Computed values

DFT (r2SCAN) gives B2 CoAl (No. 221) (at p = 5 GPa) an electron-phonon resistivity at 300 K of 3.2 micro-ohm cm. Measurements on CoAl (Pm-3m) at ambient pressure find a resistivity of 14 μΩ cm (295 K).

DFT (r2SCAN) predicts that fcc Pt has an electron-phonon resistivity at 300 K of 10.5 micro-ohm cm. Measurements on it find a resistivity of 9.8 μΩ cm (fcc, 273 K).

SevenNet-0 (machine-learned potential) gives ordered Hf0.25Zr0.75N (No. 123) a softest optical mode frequency at q = 0 (negative if unstable) of 66.25 cm-1.

DFT (PBEsol) predicts that rhombohedral AgSbTe2 has a mean carrier speed at the Fermi energy of 7.491 10⁵ m/s, a shear modulus (VRH average) of 21.64 GPa, an E_VRH of 58.06 GPa, an elastic stiffness coefficient c11 of 90.96 GPa, an elastic stiffness coefficient c12 of 41.65 GPa and an elastic stiffness coefficient c13 of 52.05 GPa.

DFT (PBE) predicts that the scandium aluminum gallium nitride ScAlGaN3 (No. 156) (remark: without LO-TO splitting) has a maximum zone-center phonon frequency (no LO-TO splitting) of 696 cm-1.

HSE06@PBE predicts that cubic InP (No. 216) (-0.75% isotropic strain within the (001) plane) has a computed minimum vertical band gap of 1.346 eV. As measured, unstrained InP (F-43m) has a band gap of 1.35 eV (300 K).

DFT (r2SCAN) predicts that B2 TaMo has an electronic DOS in a window of about ±0.2 eV centered on the Fermi energy of 0.607 states/eV per atom, a mean carrier speed at the Fermi energy of 7.719 10⁵ m/s, an orientationally averaged unscreened plasma frequency of 8.040 eV and an orientationally averaged ρλ figure of merit of 6.923 10⁻¹⁶ Ω m².

DFT (PBEsol) predicts that NaN3 (R-3m) (at 5 GPa) has a computed minimum vertical band gap of 4.225 eV.